{"formula": "MnFePtNi5", "sg": "Amm2", "xc": "GGA-PBEsol", "longest Pt bond length in the first coordination shell [Å]": 2.582}
{"formula": "C5H5ClIAs", "sg": "No. 11", "case": "P = 1 GPa", "xc": "TASK", "computed band-gap energy [eV]": 3.0}
{"formula": "Fe5Ge2", "sg": "No. 12", "case": "moments aligned ferromagnetically", "xc": "MS-PBEl", "computed band-gap energy [eV]": 0.0}
{"formula": "tantala", "sg": "No. 12", "case": "P = 6 GPa", "xc": "GGA-PBEsol", "threshold energy for strong absorption (10 per micrometer) [eV]": 3.217, "reflectance at 589 nm [%]": 19.67, "refractive index at 589 nm": 2.594, "extinction coefficient k at 589 nm": 0.019, "refractive index at 193 nm": 1.946, "extinction coefficient k at 193 nm": 1.215, "lab value": "Ta2O5 (phase not stated) at ambient pressure: refractive index = 2.24 (single crystal, at 514.5 nm)"}
{"formula": "LaMn2SiN", "sg": "No. 63", "xc": "WC", "largest on-site spin moment [Bohr magnetons]": 2.925}
{"formula": "nickel(II) titanate", "sg": "No. 62", "xc": "r²SCAN", "V/N [A^3/atom]": 10, "lab value": "NiTiO3 (R-3): volume = 10.08 Å³/atom (diffraction)"}
{"formula": "AgInS", "sg": "No. 46", "case": "same cell size and shape as AgAuS", "xc": "r2SCAN+D3(BJ)", "computed band-gap energy [eV]": 0.0}
{"formula": "Sc3BiTe2", "sg": "No. 71", "xc": "DFT-LDA", "D(E) averaged from about 0.2 eV below to about 0.2 eV above EF [states/eV per atom]": 0.680}
{"formula": "ZrHfCrC", "sg": "No. 187", "xc": "SevenNet-l3i5 (machine-learned potential)", "heat of formation [eV/atom]": -0.2}
{"formula": "Ti2RuNiBi2", "sg": "I-42d", "case": "+1.6% biaxial strain in the (001) plane, other dimensions held", "xc": "HSE", "computed direct band gap [eV]": 0.822, "hole effective mass (harmonic mean over directions) [m_e]": 0.568, "strain-induced change in total energy [meV/atom]": 9.154, "average in-plane stress (tensile positive) [GPa]": 4.630}
{"formula": "ordered Ga0.5In0.5P0.5As0.5", "sg": "No. 25", "xc": "evGW0@r2SCAN", "computed band-gap energy [eV]": 1.2}
{"formula": "Sn2NbPbO6", "sg": "P4mm", "case": "on the lattice of Sn2TiPbO6", "xc": "r²SCAN", "computed band-gap energy [eV]": 0.0}
{"formula": "BNH5Br", "sg": "No. 36", "xc": "r2SCAN+D3(BJ)", "remark": "doubtful", "hole effective mass (harmonic mean over directions) [m_e]": 1.485}
{"formula": "Mn2CuAu3", "sg": "Cmmm", "xc": "GGA-PBEsol", "V/N [A^3/atom]": 15}
{"formula": "Sr3Sb2O8", "sg": "No. 166", "case": "+2% biaxial strain parallel to (0001)", "xc": "PBE0", "computed band-gap energy [eV]": 5.0}
{"formula": "Co3Pt4Cu", "sg": "No. 123", "xc": "r²SCAN", "D(E) averaged from about 0.2 eV below to about 0.2 eV above EF [states/eV per atom]": 0.693, "DOS spin polarization near EF [%]": -55.27, "Hill shear modulus [GPa]": 89.96, "Young's modulus (Voigt–Reuss–Hill average) [GPa]": 238.3, "second-order elastic constant C11 [GPa]": 436.1, "second-order elastic constant C12 [GPa]": 94.28}
{"formula": "Ga3BN3P", "sg": "No. 8", "case": "P = 9 GPa", "xc": "GGA-PBEsol", "V/N [A^3/atom]": 11}
{"formula": "Fe6InSb", "sg": "P4/mmm", "case": "+1.2% biaxial strain in the (001) plane", "xc": "HSE12", "net magnetic moment μ [μB/atom]": 2.3}
{"formula": "TaSi3C4", "sg": "No. 38", "xc": "HSE", "D(E) averaged from about 0.2 eV below to about 0.2 eV above EF [states/eV per atom]": 0.179}
{"formula": "CrNi3", "sg": "No. 194", "xc": "r²SCAN", "remark": "not the ground state", "net magnetic moment μ [μB/atom]": 0.5}
{"formula": "Al5Ni4", "sg": "No. 139", "xc": "GGA-PBEsol", "D(E) averaged from about 0.2 eV below to about 0.2 eV above EF [states/eV per atom]": 0.390}
{"formula": "HgCd4Se5", "sg": "I-4", "xc": "GGA-PBEsol", "V/N [A^3/atom]": 28}
{"formula": "Ba3LiMg4", "sg": "No. 123", "xc": "PET-MAD-S 1.6 (machine-learned potential)", "heat of formation [eV/atom]": 0.0}
{"formula": "Ru5Ge", "sg": "No. 65", "xc": "PET-OMat-S (machine-learned potential)", "remark": "without LO-TO splitting", "highest-frequency Γ mode without LO–TO splitting [1/cm]": 238}
{"formula": "SrLaPSe", "sg": "No. 160", "xc": "GGA-PBEsol", "V/N [A^3/atom]": 28}
{"formula": "MnCo", "sg": "Pm-3m", "case": "+4.5% uniaxial strain along [001]", "xc": "GW (G0W0@PBEsol)", "D(E) averaged from about 0.2 eV below to about 0.2 eV above EF [states/eV per atom]": 0.895, "DOS spin polarization near EF [%]": 86.21}
{"formula": "La4Rh4InPb", "sg": "No. 12", "xc": "r²SCAN", "V/N [A^3/atom]": 24}
{"formula": "ZnCd5Se3Te3", "sg": "Pm", "xc": "HSE12s", "computed direct band gap [eV]": 1.099}
{"formula": "Sn4Pb2STe5", "sg": "P3m1", "case": "+1.5% uniaxial strain along [11-20]", "xc": "r²SCAN", "computed direct band gap [eV]": 0.506}
{"formula": "Au2HgGeS4", "sg": "No. 121", "xc": "HSE", "heat of formation [eV/atom]": -0.1}
{"formula": "ordered Ga0.5Al0.5P0.625As0.375", "sg": "No. 25", "xc": "PBE0", "threshold energy for strong absorption (10 per micrometer) [eV]": 3.954, "reflectance at 589 nm [%]": 24.08, "refractive index at 589 nm": 2.927, "extinction coefficient k at 589 nm": 0.000, "refractive index at 193 nm": 2.361, "extinction coefficient k at 193 nm": 3.196}
{"formula": "C6H11NO5", "sg": "No. 1", "case": "+1.5% [010] uniaxial strain", "xc": "HSE06+D3(BJ)", "computed direct band gap [eV]": 6.782}